NaIr(SO₄)₂ (C2/m, #12) | HSE06 | calculated smallest valence-to-conduction band separation at the same k-point 3.76 eV
Ge4Se3S (P-1) | HSE06 | calculated smallest valence-to-conduction band separation at the same k-point 1.45 eV
AgAlSiO₄ (R3c, #161) | PBE0 | calculated smallest valence-to-conduction band separation at the same k-point 4.98 eV | calculated band gap with SOC 4.91 eV | density 2.95 g/cc | formation energy ΔE_cp relative to the most competing phases 10 meV/atom
Sr₂Sn (Pnma, #62) | HSE06 | calculated smallest valence-to-conduction band separation at the same k-point 0.58 eV | density 4.23 g/cc | formation energy ΔE_cp relative to the most competing phases -60 meV/atom [experiment: density = 4.29 g/cm³ (NiSiTi type, X-ray diffraction)]
BiSeI (Pnma, #62) | HSE06 | calculated smallest valence-to-conduction band separation at the same k-point 2.20 eV [experiment: BiSeI (Pnma): smallest direct gap = 1.39 eV (film, room-temperature photoluminescence peak)]
LiCaAsO4 (Cmcm) | HSE06 | calculated smallest valence-to-conduction band separation at the same k-point 5.60 eV | calculated band gap with SOC 5.60 eV
PrCrO4 (I41/amd) | r²SCAN+U (remark: 4f levels left out) | calculated smallest valence-to-conduction band separation at the same k-point 0.58 eV
CaAl₁₂O₁₉ (P6₃/mmc, #194) | HSE06 | calculated smallest valence-to-conduction band separation at the same k-point 6.39 eV
ScAlTe₃ (Cmc2₁, #36) | HSE06 | calculated smallest valence-to-conduction band separation at the same k-point 1.37 eV
Cs₂CaBr₄ (I4/mmm, #139) | HSE06 | calculated smallest valence-to-conduction band separation at the same k-point 5.73 eV
KNaCl2 (R-3m) | HSE06 | calculated smallest valence-to-conduction band separation at the same k-point 6.54 eV
La2MgTiO6 (P21/c) | HSE06 | calculated smallest valence-to-conduction band separation at the same k-point 4.94 eV | calculated band gap with SOC 4.92 eV
CuAu-ordered InGaP2 (P-4m2) | HSE06 | calculated smallest valence-to-conduction band separation at the same k-point 1.76 eV | calculated band gap with SOC 1.72 eV [experiment: Ga0.5In0.5P (alloy, F-43m): band gap = 1.98 eV, band gap = 1.9 eV (298 K, direct, random alloy (disordered Ga/In))]
Ba₃Hf₂O₇ (I4/mmm, #139) | HSE06 | calculated smallest valence-to-conduction band separation at the same k-point 5.29 eV
rhombohedral BaTiO₃ | HSE06 | calculated smallest valence-to-conduction band separation at the same k-point 4.33 eV [experiment: BaTiO3 (tetragonal, P4mm): smallest direct gap = 3.13 eV (single crystal, 298 K, from k^2 extrapolation, optical absorption edge)]
MgGaF₅ (C222₁, #20) | HSE06 | calculated smallest valence-to-conduction band separation at the same k-point 8.44 eV | calculated band gap with SOC 8.33 eV
Sr₃Al₂O₆ (P2₁/c, #14) | HSE06 | calculated smallest valence-to-conduction band separation at the same k-point 4.66 eV [experiment: Sr3Al2O6 (Pa-3): band gap = 6.3 eV]
Mg₂GaSbN₄ (Pmn2₁, #31) | r²SCAN | calculated smallest valence-to-conduction band separation at the same k-point 1.86 eV
ZnAl2GeN4 (Pmn21) | HSE06 | calculated smallest valence-to-conduction band separation at the same k-point 4.40 eV | calculated band gap with SOC 4.40 eV
TlCu(CO₃)(OH) (P6₃/m, #176) | HSE06 | calculated smallest valence-to-conduction band separation at the same k-point 4.28 eV
Mn₂Sb₂O₇ (C2/m, #12) | r²SCAN+U | calculated smallest valence-to-conduction band separation at the same k-point 0.90 eV
27R-SiC | HSE06 | calculated smallest valence-to-conduction band separation at the same k-point 4.20 eV [experiment: SiC (cubic, F-43m): smallest direct gap = 6.0 eV (300 K)]
CaBeAsF (P4/nmm, #129) | HSE06 | calculated smallest valence-to-conduction band separation at the same k-point 1.82 eV
CsCuO (I4/mmm, #139) | HSE06 | calculated smallest valence-to-conduction band separation at the same k-point 2.46 eV